Simulation summary

- In2PBr [#187]: LDA (remark: doubtful: it includes the strain energy of another functional's geometry) formation enthalpy -0.15 eV atom⁻¹
- GeSiN2O [#8], under uniaxial strain of -1% in the [100] direction: PBE longest N–X distance (X = first-shell neighbor) 1.851 Å, average Poisson strain 0.166 %
- Ga2SeS [#187], under uniaxial strain of +2% in the [1-100] direction: GLLB-SC theoretical VBM–CBM gap 1.67 eV
- CsCl-type CuZr, under biaxial strain of +2% in the (111) plane, other dimensions fixed: PBEsol (remark: doubtful: the average over energy may be far from the value at the Fermi level itself, and can even change the other way) density of states N(E) averaged over approximately EF ± 0.2 eV 1.423 states/eV per atom
- Zn3InScO6 [R3m], on the lattice of Zn3InGaO6: LDA directionally averaged hole effective mass (harmonic mean) 1.006 m_0
- CsGa7 [#166], under uniaxial strain of -4.5% in the [1-100] direction: PBEsol c lattice constant 28.95 Å, volumetric mass density 5.718 g/cc, mean nearest-neighbour distance 2.689 Å, longest Ga–X distance (X = first-shell neighbor) 2.885 Å, average Poisson strain 1.355 %; vs experimental value: unstrained CsGa7 (R-3m): a = 6.62, c = 29.045 Å
- VWN2 [#187]: PBE V/N 9.5 Å³ per atom
- Fe4Co [R-3m]: PW91 (remark: doubtful) density of states N(E) averaged over approximately EF ± 0.2 eV 1.633 states/eV per atom
- V2O3 [Ia-3]: PBEsol total magnetic moment per atom 0.80 μ_B/atom
- IrS2 [#58]: PBEsol density of states N(E) averaged over approximately EF ± 0.2 eV 0.780 states/eV per atom
- L10 PdFe [P4/mmm], spins ferromagnetic: revPBE total magnetic moment per atom 1.64 μ_B/atom; vs experimental value: PdFe (alloy, Fm-3m): saturation moment per atom 1.685 μB (magnetic induction)
- ZnSiO3 [Imm2]: PBE theoretical VBM–CBM gap 2.69 eV
- Cs2RhCl3I3 [#160]: PBEsol density of states N(E) averaged over approximately EF ± 0.2 eV 0.939 states/eV per atom
- HfSe2, two-dimensional structure: PBE theoretical minimum direct band gap 1.506 eV
- GeSi2O6 [#21], ε_biax = +0.8% in the (001) plane: PBEsol unit-cell edge length a 5.173 Å, lattice parameter b 9.103 Å, c lattice constant 5.601 Å, volumetric mass density 2.831 g/cc, mean nearest-neighbour distance 1.629 Å, minimum distance from Ge to its nearest neighbors 1.732 Å
- SnSb2Te4, two-dimensional structure, under an in-plane biaxial strain of +1.5%: LDA E_vac − E_CBM 4.50 eV